orthorhombic RhPrCa2 in Pnma; DFT-r2SCAN; width of the hyperbolic range of photon energy: 0.00 eV; chroma C*: 1; lightness L*: 78; redness a*: 1; yellowness b*: 1; least plasma energy over polarisations: 1.45 eV
post-perovskite PtCaO3; BSE on r2SCAN; linear dichroism of the O K edge: 5.74 Mb; depth of the O K edge's first peak under the conduction band by the Bethe-Salpeter equation: 1.3 eV
monoclinic Ga2Sr3P4 in C2/c; r2SCAN+U; volume: 25.0 Å³/atom
stannite CdCu2SiTe4; DD-RSH-CAM with spin-orbit coupling; calculated band gap: 1.31 eV
raspite (PbWO4) in P21/c; DFT-HSE06; calculated least direct gap: 3.92 eV [experiment: optical gap 3.75 eV (6 K, exciton band from reflectance with Kramers-Kronig analysis)]
triclinic NbSeSCl2 in P-1; r2SCAN+rVV10; volume: 23.1 Å³/atom
hexagonal AlV2B6 in P6/mmm; DFT-r2SCAN; density: 4.46 g/cm³; energy above competing phases: 30 meV/atom; states at Fermi level: 0.27 per eV per atom
defect chalcopyrite zinc gallium telluride, temperature: 300; Boltzmann equation in PET-MAD, on a structure that the potential relaxed and DFT didn't; share of the lattice thermal conductivity that is tunnelling between modes at 300 K by the Boltzmann equation in a learned potential: 0.67 %; share of the heat-carrying phonons' scattering that is by four-phonon collisions at 300 K by the Boltzmann equation in a learned potential: 7.2 %; free path beyond which half of the heat is carried at 300 K by the Boltzmann equation in a learned potential: 99.5 nm; lattice thermal conductivity along a at 300 K by the Boltzmann equation in a learned potential: 5.81 W/(m K); lattice thermal conductivity along b at 300 K by the Boltzmann equation in a learned potential: 5.81 W/(m K); lattice thermal conductivity along c at 300 K by the Boltzmann equation in a learned potential: 6.83 W/(m K)
orthorhombic Al5Sb3Te3 in Pmm2; r2SCAN+rVV10 with the gap of HSE06, with independent particles; highest principal long-wave refractive index: 2.91; energy of the single oscillator that stands for its dispersion: 4.6 eV
cubic Mg4YLa in F-43m; anisotropic Eliashberg theory in r2SCAN; superconducting temperature by anisotropic Eliashberg theory in r2SCAN: 3.7 K
trigonal GeSb4Se7 in P-3m1; r2SCAN+rVV10; magnetic moment: 0.00 μB/atom
orthorhombic Nb2SrKO6F in Immm; DFT-r2SCAN; calculated band gap: 2.41 eV
monoclinic InSe2 in P21/c; r2SCAN's bands fitted to HSE06's (with spin-orbit coupling); band gap of the bands used, in HSE06 with spin-orbit coupling: 1.09 eV
triclinic In3CuSe5(101) surface in P1; r2SCAN+rVV10; surface energy: 0.51 J/m2
monoclinic Cu3Pd4 in C2/m; r2SCAN, from the Fermi surface; mean plasma frequency: 5.25 eV
tetragonal ZnCdMg2Se4 in I-4; DFT-r2SCAN; bulk modulus: 53 GPa
tetragonal Ga2CuLiTe4 in I-4, temperature: 300, mass of: Li, mass: 63.5; Boltzmann equation in r2SCAN+rVV10, with Li's mass set to 63.5; mean lattice thermal conductivity at 300 K by the Boltzmann equation in r2SCAN, with one element's mass changed: 5.43 W/(m K); lattice thermal conductivity in its best direction at 300 K by the Boltzmann equation in r2SCAN, with one element's mass changed: 5.57 W/(m K); lattice thermal conductivity in its worst direction at 300 K by the Boltzmann equation in r2SCAN, with one element's mass changed: 5.37 W/(m K); ratio of the best direction's lattice thermal conductivity to the worst's at 300 K by the Boltzmann equation in r2SCAN, with one element's mass changed: 1.04; mean lattice thermal conductivity with one isotope of each element at 300 K by the Boltzmann equation in r2SCAN, with one element's mass changed: 5.55 W/(m K); mean width of the phonons, as a share of their frequency, at 300 K by the Boltzmann equation in r2SCAN, with one element's mass changed: 1.40 %
triclinic Ge4TeS3(-112) surface in P-1; r2SCAN+rVV10; surface energy: 0.29 J/m2
orthorhombic Au7Rb2Cs in Amm2; DFT-r2SCAN; volume: 27.9 Å³/atom
Ga4SnSb2Te in I-42m; strained cells' stresses (r2SCAN); longitudinal modulus, as AMSET was given it: 89 GPa
tetragonal Zn2Au in I4/mmm; r2SCAN, from the optical spectrum; plasma energy of the free electrons: 8.67 eV
orthorhombic Be2NbZr in Amm2; DFT-r2SCAN; formation energy: -0.07 eV/atom
tetragonal InZn2AgS4 in I-4; DFT-HSE06; calculated least direct gap: 2.11 eV
LiSmSn in P63mc; r2SCAN, with independent particles; film's extinction coefficient k at 193 nm: 2.12; film's refractive index n at 193 nm: 0.78; thickness for an optical density of 3 at 193 nm: 54 nm
tetragonal BeHg3S4 in I-42m; r2SCAN, Reuss's bound at 300 K; Reuss bulk modulus at 300 K by r2SCAN: 64.8 GPa
tetragonal GaIn2Na in P4/mmm; r2SCAN+rVV10; formation energy: -0.08 eV/atom
hexagonal Ta7Ag3O19 in P63/m; r2SCAN with spin-orbit coupling; spin splitting at the valence edge in r2SCAN: 0.000 meV; linear coefficient of the valence edge's spin splitting in r2SCAN: 0.00 eV Å; share of Rashba's pattern in the valence edge's spins in r2SCAN: 0.00 %; spin splitting at the conduction edge in r2SCAN: 0.000 meV; linear coefficient of the conduction edge's spin splitting in r2SCAN: 0.00 eV Å
tetragonal Nb9O25As in I-4; DFT-r2SCAN; density: 4.59 g/cm³; energy above competing phases: -12 meV/atom; cohesive energy: 6.51 eV/atom
rhombohedral Ga4CdAs4Se in R3m; DFT-HSE06; formation energy: -0.49 eV/atom
tetragonal Ru2LaC2 in I4/mmm; DFT-r2SCAN; shear modulus: 61 GPa; Young's modulus: 161 GPa
monoclinic Zn3MgO4 in Cm; DFT-r2SCAN; density: 5.00 g/cm³; energy above competing phases: 25 meV/atom; cohesive energy: 4.13 eV/atom
rhombohedral Sn2Rb2O3 in R-3m; r2SCAN+rVV10; density: 4.78 g/cm³; energy above competing phases: -53 meV/atom; cohesive energy: 4.07 eV/atom